Computed values

MACE-MPA-0 (machine-learned potential) predicts that Na2 Ni1 O2 in I4/mmm (remark: doubtful: it relaxed to a cell whose proportions differ from the given one's by over 8%) has a compression modulus of 34 GPa.
MACE-MPA-0 (machine-learned potential) predicts that Ir1 O5 W1 in Amm2 has a compression modulus of 159 GPa.
MACE-MPA-0 (machine-learned potential) predicts that Ge2 N8 Si3 Sn1 in Pm has a compression modulus of 155 GPa.
PET-OMat-S (machine-learned potential) predicts that Pd2Au3Cu2Si3 in P2/m has a compression modulus of 128 GPa.
Measurements on NbN (hexagonal epsilon, P63/mmc) find a bulk modulus of 373 GPa (ceramic, 300 K, ultrasonic measurements). DFT-LDA predicts that anti-NiAs-type niobium nitride has a compression modulus of 357 GPa.
SevenNet-l3i5 (machine-learned potential) gives BaLiTeF in P4/nmm a compression modulus of 32 GPa.
SevenNet-0+D3(BJ) (machine-learned potential) predicts that InCu7O4 in P2/m (remark: doubtful: it relaxed to a cell whose proportions differ from the given one's by over 8%) has a compression modulus of 123 GPa.
Measurements on ZrN (Fm-3m) find a bulk modulus of 216 GPa (single crystal, from measured single-crystal elastic constants). DFT (r2SCAN) gives rock-salt ZrN in Fm-3m a compression modulus of 264 GPa.
Measurements on CoSi2 (Fm-3m) find a bulk modulus of 158 GPa (298 K, 660 Å film on Si(100), from fitted C11 and C12, Brillouin scattering). DFT (PBE) predicts that fluorite-type cobalt disilicide has a compression modulus of 179 GPa.
DFT (PBEsol) gives Heusler MnCo2Sb in Fm-3m a compression modulus of 180 GPa.
MACE-MPA-0 (machine-learned potential) gives Ag5 Cu1 Sn2 in Pmm2 a compression modulus of 68 GPa.
SevenNet-l3i5 (machine-learned potential) predicts that P1 Sb1 Si1 Zn1 in I2₁2₁2₁ has a compression modulus of 63 GPa.